With DFT (r2SCAN), we obtain for Zr2AlB6 (#166) a density of states within about 0.4 eV of the Fermi energy of 0.155 states/eV per atom, a Voigt–Reuss–Hill shear modulus of 192.7 GPa, an isotropic Young's modulus in the Voigt–Reuss–Hill (VRH) scheme of 449.5 GPa, a frequency of the highest optical mode at Γ in the computed cell of 874.9 cm^-1, an energy relative to the composition-weighted average of ZrB2 and AlB2 in their P6/mmm forms of 59.03 meV atom⁻¹ and a polycrystalline Poisson's ratio ν (Hill average) of 0.167.

With vdW-DF2, we obtain for LaYC4 (#65) (remark: doubtful: it includes the strain energy of another functional's geometry) an energy relative to the composition-weighted average of YC2 and LaC2 in their I4/mmm forms of 46.87 meV atom⁻¹.

Calculations on zinc-blende copper(II) oxide (+2.4% uniaxial deformation along [110]) with DFT (r2SCAN) yield an average volume per atom of 11.1 Å^3/atom. In the lab, unstrained CuO (C2/c) shows a volume of 10.11 Å³/atom (diffraction).

With DFT (PBEsol), we obtain for SnLa2TiO6 (#14) a formation energy from the elements of -2.88 eV/atom.

Calculations on In3GaTe2Se2 (#160) ([1-100], [11-20] shear strain component = +2.25%) with PBE0+SOC yield a calculated E_g of 0.92 eV.

Calculations on TaRhPt (#194) with DFT (PBEsol) yield an average volume per atom of 15.3 Å^3/atom.

With HSE06+D3(BJ), we obtain for CuF3 (C2/m) (-2.4% biaxial strain in the (001) plane, other dimensions held) a highest spin moment of any atom of 1.286 μB, an elastic strain energy of 7.673 meV atom⁻¹ and a ⟨σ_∥⟩ (tension positive) of -4.314 GPa.

With hybrid DFT (HSE06), we obtain for BaMgSO (#63) a formation energy from the elements of -2.34 eV/atom.

With TM, we obtain for aluminium niobate (#65) (under biaxial strain of -1% in the (100) plane) an average volume per atom of 10.2 Å^3/atom.

With DFT (r2SCAN), we obtain for double perovskite LiLa2NbO6 ([001], [010] shear strain component = +1.5%) (remark: without LO-TO splitting) a top zone-centre optical mode of 717 cm^-1.

With AM05, we obtain for sodium hexafluoroniobate (#225) an average volume per atom of 19.0 Å^3/atom.

Calculations on PdCoO2 delafossite with hybrid DFT (HSE06) yield a density of states within about 0.2 eV of the Fermi energy of 0.078 states/eV per atom.